First-principles data

- Na3BiO4 (space group Cmmm), -1.6% biaxial strain in the (001) plane: DFT-PBEsol (remark: without LO-TO splitting) top zone-centre optical mode 563 cm^-1
- Fe (space group Fm-3m): DFT-PBEsol (remark: doubtful) volume per atom 9.8 Å^3/atom [experimental value: Fe (Im-3m): volume = 11.76 Å³/atom (298 K, diffraction)]
- GaAl4BN6 (space group P3m1): MACE-MPA-0 (machine-learned potential) volume per atom 10.1 Å^3/atom
- SbSBr (space group Pnma), -1.2% (100) biaxial strain: DFT (LDA) hole effective mass mh* harmonically averaged over directions 0.501 mₑ, E_strain 1.452 meV/atom, mean biaxial stress (tension positive) -0.853 GPa
- cubic antiperovskite Ca3SiO: MS2 calculated minimum direct energy gap 0.345 eV [experimental value: Ca3SiO (Pnma): band gap = 0.87 eV (powder, diffuse reflectance)]
- 4H-SiC, (0001)-plane biaxial strain: -3.6%, cell clamped out of plane: DFT-r2SCAN calculated energy gap 2.34 eV [experimental value: unstrained SiC (4H, P63mc): band gap = 3.2 eV (indirect)]
- Os4Hg3Si3 (space group C2/m): PET-MAD-S 1.6 (machine-learned potential) arithmetic mean of the Voigt and Reuss shear moduli 41.58 GPa, Hill-averaged Young's modulus 113.2 GPa, Poisson's ratio from the Hill-averaged bulk and shear moduli 0.361, isotropic aggregate VP 3.698 km/s, S-wave velocity of the polycrystalline material 1.726 km/s, θD from the mean sound velocity 224.1 K
- LuBr2 (space group Fm-3m): PET-OMAD-S (machine-learned potential) E_f -1.28 eV atom⁻¹
- NiPtF6 (space group R-3): revPBE net magnetization 0.25 μB per atom [experimental value: saturation moment per atom = 0.136 μB (LiSbF6 type, 4.2 K, magnetization vs 1/H)]
- CaLu2ZrCu4 (space group R-3m), +0.75% uniaxial strain along [0001]: DFT-PBE unit-cell parameter a 4.768 angstrom, cell parameter along the c axis 24.07 angstrom, mass density 7.731 g/cm^3, mean nearest-neighbour distance 2.835 angstrom, shortest bond length from Zr to its first coordination sphere 2.784 angstrom, longest center-to-vertex distance in the Zr coordination polyhedron 2.876 angstrom
- Ta3Al5 (space group Pmmm), sheared by +1.5% between the [010] and [001] axes: DFT-r2SCAN DOS within ~0.2 eV of EF 0.446 states/eV per atom, E_strain 1.151 meV/atom, σ_shear 1.518 GPa
- α-Sn, +1% (001) biaxial strain: DFT-PBEsol DOS within ~0.2 eV of EF 0.070 states/eV per atom, E_strain 1.028 meV/atom, mean biaxial stress (tension positive) 0.583 GPa
- Sr5As3H (space group P6_3/mcm): PET-OMAD-S (machine-learned potential) volume per atom 26.5 Å^3/atom [experimental value: volume = 27.93 Å³/atom (diffraction)]
- InGaAs2 (space group P3m1), using the InGaSb2 cell parameters: DFT-PBEsol incompressibility 17 GPa
- RuPt (space group P-6m2), pressure: 4 GPa: AM05 volume per atom 13.9 Å^3/atom
- Hf2SnGeO8 (space group Immm), -0.8% (001) biaxial strain: DFT-PBE effective mass of electrons 0.34 mₑ